First-principles data

Task: estimate the HLE16 result for KMgCuSe2 (space group P2/c) (at 2 GPa).
Answer: average electronic part of the relative permittivity 3.871 and directionally averaged long-wavelength refractive index 1.967

Q: What does r2SCAN give for In₂GaP₃ (space group No. 36) (remark: doubtful: two programs disagree under PBEsol)?
A: The enthalpy of formation is -0.4 eV/atom.

Task: estimate the r2SCAN+rVV10 result for FeScF6 (space group R-3) (on the lattice of FeAuF6).
Answer: largest local magnetic moment (spin contribution) 4.197 μB

Task: estimate the r2SCAN result for Li6YLuAs4 (space group C2/m) (remark: doubtful).
Answer: CBM effective mass 0.34 m₀

Task: estimate the PET-OMAD-S+D3(BJ) (machine-learned potential) result for RbLi₂BN₂ (space group No. 139) (remark: without LO-TO splitting).
Answer: maximum zone-center phonon frequency (no LO-TO splitting) 1662 cm-1

Q: What does BEEF-vdW give for BaHfAu₂Ga₂ (space group No. 38)?
A: The average volume per atom is 24 Å3/atom.

Experiment gives MnGa4 (cubic PtHg4 type, Im-3m) at ambient pressure an ordered moment of 0.8 μB (for Mn, 1.5 K, neutron powder diffraction).
Q: What does rSCAN give for MnGa₄ (space group No. 229) (external pressure of 4 GPa)?
A: The N(E) within ~0.4 eV of E_F is 0.242 states/eV per atom and the largest local magnetic moment (spin contribution) is 1.691 μB.

Q: What does PBEsol give for YPd₅Te (space group No. 123)?
A: The bulk modulus is 139 GPa.

Task: estimate the HSE06 result for Ta₂CuAl (space group No. 139).
Answer: lowest optical phonon frequency at Γ (imaginary shown as negative) 107.6 cm-1

Q: What does PBEsol give for Al₃P₂As (space group No. 156) (biaxially strained by +2.25% in the (0001) plane, cell otherwise fixed)?
A: The energy difference ΔE with respect to the unstrained lattice is 12.78 meV per atom and the ⟨σ_∥⟩ (tension positive) is 4.115 GPa.

Q: What does PET-OMAD-S (machine-learned potential) give for Te₂SeSO₈ (space group No. 8)?
A: The average volume per atom is 15 Å3/atom.

Q: What does r2SCAN give for perovskite LiNiH₃?
A: The unit cell dimension a is 3.218 angstrom, the volumetric mass density is 3.423 g/cm³ and the mean NN distance is 1.742 angstrom.

Task: estimate the r2SCAN+rVV10 result for Hg₅MgSe₂Te₄ (space group No. 156).
Answer: average volume per atom 33 Å3/atom

Task: estimate the PBEsol result for La2MnCoSi6 (space group Amm2) (-0.75% biaxial strain in the (001) plane) (remark: without LO-TO splitting).
Answer: maximum zone-center phonon frequency (no LO-TO splitting) 404 cm-1

Q: What does AM05 give for WMo₂Co₂ (space group No. 107)?
A: The total magnetic moment per atom is 0.4 μ_B/atom.

Task: estimate the r2SCAN result for Cu₂Ga₂Se₃Te (space group No. 5) (shear strain of +2.4% between the [100] and [010] directions).
Answer: energy difference ΔE with respect to the unstrained lattice 1.752 meV per atom and τ 1.012 GPa

Task: estimate the LAK result for FeNi2HgN (space group P4/mmm).
Answer: N(E) within ~0.2 eV of E_F 0.377 states/eV per atom, spin polarisation of the electronic states near the Fermi level -19.97 % and largest local magnetic moment (spin contribution) 2.885 μB

Task: estimate the N12 result for CsRb₂Cl₃ (space group No. 164).
Answer: average volume per atom 38 Å3/atom

Q: What does HISS give for CuZn₂GaS₄ (space group No. 82)?
A: The computed E_gap is 3.1 eV.

Task: estimate the PET-OMat-S+D3(BJ) (machine-learned potential) result for ordered Sc₀.₅Al₀.₅N (space group No. 115) (under biaxial strain of -2% in the (001) plane).
Answer: isotropic average of the lattice thermal conductivity tensor at room temperature 102.6 W/(m K), κ_L perpendicular to c at room temperature 120.1 W/(m K), lattice contribution to the c-axis thermal conductivity at room temperature 67.58 W/(m K) and average κ_L at room temperature (isotopically pure) 102.7 W/(m K)

Q: What does HSE06 give for Sc₂ZrTiAg₈ (space group No. 139)?
A: The average volume per atom is 18 Å3/atom.

Task: estimate the LDA result for TiRh₂In (space group No. 225) (remark: without LO-TO splitting).
Answer: maximum zone-center phonon frequency (no LO-TO splitting) 208 cm-1

Q: What does GFN1-xTB (tight binding) give for ordered Sn₀.₅Ge₀.₅ (space group No. 53) (-1% uniaxial strain parallel to [010]) (remark: without LO-TO splitting)?
A: The maximum zone-center phonon frequency (no LO-TO splitting) is 226 cm-1.

Task: estimate the PBEsol result for ZrNbAlC (space group No. 186).
Answer: ρ(300 K) 20 μΩ-cm

Q: What does rVV10 give for Sn₂ScSbS₅ (space group No. 160)?
A: The volumetric mass density is 4.115 g/cm³, the mean NN distance is 2.650 angstrom, the unit cell dimension a is 3.877 angstrom, the c is 52.49 angstrom and the mean Sc-site bond distance (CN = 6) is 2.644 angstrom.

In experiments on CuGaS2 (chalcopyrite, I-42d), the band gap is 2.43 eV (direct).
Task: estimate the PBEsol result for CuGaS₂ (space group No. 9) (remark: doubtful: it relaxed to a cell whose proportions differ from the given one's by over 8%).
Answer: computed E_gap 0.8 eV

Q: What does LDA give for MgBeHg2Te4 (space group I-42m)?
A: The directionally averaged hole effective mass (harmonic mean) is 0.117 m₀.

Q: What does HSE06 give for CaCdLaAg (space group P4mm)?
A: The bulk modulus is 37 GPa.

Q: What does PBEsol give for CuAl₂PS₂ (space group No. 119)?
A: The average volume per atom is 19 Å3/atom.

Task: estimate the r2SCAN+SOC result for SnSiGe₅C (space group No. 8).
Answer: enthalpy of formation 0.3 eV/atom

Task: estimate the rev-vdW-DF2 result for Ti₂Ir (space group No. 139).
Answer: bulk modulus 189 GPa

Task: estimate the optPBE-vdW result for PdNi₃Si₄ (space group No. 38) (under biaxial strain of +1% in the (100) plane).
Answer: average volume per atom 13 Å3/atom